We ran PBEsol, harmonic on TlSe-type TlInTe₂ (element: Tl) and found that its frequency of the lowest optical phonon at the zone's centre by PBEsol (negative if imaginary) is 23 cm⁻¹, its highest phonon at Γ without the LO shift by PBEsol is 182 cm⁻¹, its lowest phonon among the waves that double the cell (negative if imaginary) by PBEsol is 17 cm⁻¹, its most imaginary phonon (negative, or 0 if there is none) by PBEsol is 0 cm⁻¹, its top of the phonon spectrum by PBEsol is 182 cm⁻¹ and its mean phonon frequency by PBEsol is 80 cm⁻¹.
When LiAgTe in F4̄3m (element: Ag) is calculated with PBEsol, harmonic, the frequency of the lowest optical phonon at the zone's centre by PBEsol (negative if imaginary) is 103 cm⁻¹, the highest phonon at Γ without the LO shift by PBEsol is 244 cm⁻¹, the lowest phonon among the waves that double the cell (negative if imaginary) by PBEsol is 24 cm⁻¹, the most imaginary phonon (negative, or 0 if there is none) by PBEsol is 0 cm⁻¹, the top of the phonon spectrum by PBEsol is 281 cm⁻¹ and the mean phonon frequency by PBEsol is 139 cm⁻¹.
When CsCu₃Se₂ in P3̄m1 (element: Cu) is calculated with PBEsol, harmonic, the frequency of the lowest optical phonon at the zone's centre by PBEsol (negative if imaginary) is 57 cm⁻¹, the highest phonon at Γ without the LO shift by PBEsol is 341 cm⁻¹, the lowest phonon among the waves that double the cell (negative if imaginary) by PBEsol is 20 cm⁻¹, the most imaginary phonon (negative, or 0 if there is none) by PBEsol is 0 cm⁻¹, the top of the phonon spectrum by PBEsol is 345 cm⁻¹ and the mean phonon frequency by PBEsol is 126 cm⁻¹.
When RbNbBr₃Cl₃ in R3 (element: Rb) is calculated with PBEsol, harmonic, the frequency of the lowest optical phonon at the zone's centre by PBEsol (negative if imaginary) is 28 cm⁻¹, the highest phonon at Γ without the LO shift by PBEsol is 334 cm⁻¹, the lowest phonon among the waves that double the cell (negative if imaginary) by PBEsol is 14 cm⁻¹, the most imaginary phonon (negative, or 0 if there is none) by PBEsol is 0 cm⁻¹, the top of the phonon spectrum by PBEsol is 365 cm⁻¹ and the mean phonon frequency by PBEsol is 124 cm⁻¹.
When anti-K2NiF4-type K₄OBr₂ (element: K) is calculated with PBEsol, harmonic, the frequency of the lowest optical phonon at the zone's centre by PBEsol (negative if imaginary) is 45 cm⁻¹, the highest phonon at Γ without the LO shift by PBEsol is 282 cm⁻¹, the lowest phonon among the waves that double the cell (negative if imaginary) by PBEsol is 10 cm⁻¹, the most imaginary phonon (negative, or 0 if there is none) by PBEsol is 0 cm⁻¹, the top of the phonon spectrum by PBEsol is 333 cm⁻¹ and the mean phonon frequency by PBEsol is 115 cm⁻¹.
When KInSnTe₄ in I222 (element: In) is calculated with PBEsol, harmonic, the frequency of the lowest optical phonon at the zone's centre by PBEsol (negative if imaginary) is 14 cm⁻¹, the highest phonon at Γ without the LO shift by PBEsol is 200 cm⁻¹, the lowest phonon among the waves that double the cell (negative if imaginary) by PBEsol is 14 cm⁻¹, the most imaginary phonon (negative, or 0 if there is none) by PBEsol is 0 cm⁻¹, the top of the phonon spectrum by PBEsol is 204 cm⁻¹ and the mean phonon frequency by PBEsol is 95 cm⁻¹.
When Na₄BaSb₂ in R3̄m (element: Ba) is calculated with PBEsol, harmonic, the frequency of the lowest optical phonon at the zone's centre by PBEsol (negative if imaginary) is 58 cm⁻¹, the highest phonon at Γ without the LO shift by PBEsol is 198 cm⁻¹, the lowest phonon among the waves that double the cell (negative if imaginary) by PBEsol is -8 cm⁻¹, the most imaginary phonon (negative, or 0 if there is none) by PBEsol is -15 cm⁻¹ and the top of the phonon spectrum by PBEsol is 207 cm⁻¹.
We ran PBEsol, harmonic on RbCu₃Se₂ in P3̄m1 (element: Cu) and found that its frequency of the lowest optical phonon at the zone's centre by PBEsol (negative if imaginary) is 63 cm⁻¹, its highest phonon at Γ without the LO shift by PBEsol is 343 cm⁻¹, its lowest phonon among the waves that double the cell (negative if imaginary) by PBEsol is 22 cm⁻¹, its most imaginary phonon (negative, or 0 if there is none) by PBEsol is 0 cm⁻¹, its top of the phonon spectrum by PBEsol is 346 cm⁻¹ and its mean phonon frequency by PBEsol is 129 cm⁻¹.
When CsI in Fm3̄m (element: Cs) is calculated with PBEsol, harmonic, the frequency of the lowest optical phonon at the zone's centre by PBEsol (negative if imaginary) is 62 cm⁻¹, the highest phonon at Γ without the LO shift by PBEsol is 62 cm⁻¹, the lowest phonon among the waves that double the cell (negative if imaginary) by PBEsol is 19 cm⁻¹, the most imaginary phonon (negative, or 0 if there is none) by PBEsol is 0 cm⁻¹, the top of the phonon spectrum by PBEsol is 86 cm⁻¹ and the mean phonon frequency by PBEsol is 48 cm⁻¹. In the lab, CsI (Pm-3m) shows a highest zone-centre phonon of 63.7 cm⁻¹ (give or take 1.7).
We ran PBEsol, harmonic on Cs2PdI6 in I4/mmm (element: Cs) and found that its frequency of the lowest optical phonon at the zone's centre by PBEsol (negative if imaginary) is 16 cm⁻¹, its highest phonon at Γ without the LO shift by PBEsol is 212 cm⁻¹, its lowest phonon among the waves that double the cell (negative if imaginary) by PBEsol is -7 cm⁻¹, its most imaginary phonon (negative, or 0 if there is none) by PBEsol is -7 cm⁻¹ and its top of the phonon spectrum by PBEsol is 213 cm⁻¹.
When RbNbCl6 in R-3 (element: Rb) is calculated with PBEsol, harmonic, the frequency of the lowest optical phonon at the zone's centre by PBEsol (negative if imaginary) is 34 cm⁻¹, the highest phonon at Γ without the LO shift by PBEsol is 360 cm⁻¹, the lowest phonon among the waves that double the cell (negative if imaginary) by PBEsol is 22 cm⁻¹, the most imaginary phonon (negative, or 0 if there is none) by PBEsol is 0 cm⁻¹, the top of the phonon spectrum by PBEsol is 378 cm⁻¹ and the mean phonon frequency by PBEsol is 150 cm⁻¹.
When TlAgI2 in I4/mcm (element: Tl) is calculated with PBEsol, harmonic, the frequency of the lowest optical phonon at the zone's centre by PBEsol (negative if imaginary) is 20 cm⁻¹, the highest phonon at Γ without the LO shift by PBEsol is 137 cm⁻¹, the lowest phonon among the waves that double the cell (negative if imaginary) by PBEsol is 19 cm⁻¹, the most imaginary phonon (negative, or 0 if there is none) by PBEsol is 0 cm⁻¹, the top of the phonon spectrum by PBEsol is 137 cm⁻¹ and the mean phonon frequency by PBEsol is 61 cm⁻¹.